DFT results

formula, space group, theory, volume [Å³/atom], experimental value
cubic ScPtAs, No. 216, r2SCAN, 19, -
orthorhombic Na2CuAgH4, No. 31, HSE06+D3, 11, -
cubic Tm4PtAl, No. 216, r2SCAN, 25, -
tetragonal ScGaAl2, No. 123, r2SCAN, 17, -
monoclinic ordered In2Te3.5Se1.5, No. 10, r²SCAN+rVV10, 33, -
MgSi2O5, P2/c, r2SCAN, 14, -
M'-dysprosium tantalate, -, r2SCAN, 12, volume 12.36 Å³/atom (diffraction)
hexagonal Y2ScCS2, No. 194, r2SCAN, 19, -
orthorhombic Sc3Hf6Ir6PdPt2Bi3Sb6, No. 44, r2SCAN, 21, -
rhombohedral ordered MgSe0.5S0.5, No. 160, r2SCAN, 24, -
LiCrO2, Fd-3m, r²SCAN+U, 9, LiCrO2 (R-3m): volume 8.76 Å³/atom (diffraction)
Sb2O2ClF, Pc, r²SCAN+rVV10, 20, -
monoclinic ordered Cs0.5Rb0.5Sn0.5Si0.5Te2, No. 14, r²SCAN+rVV10, 39, -
tetragonal TiWSi4, No. 123, PBEsol, 14, -
hexagonal LiPd2Ag2, No. 194, r2SCAN, 15, -
orthorhombic Cs3YBiSb, No. 47, r2SCAN, 54, -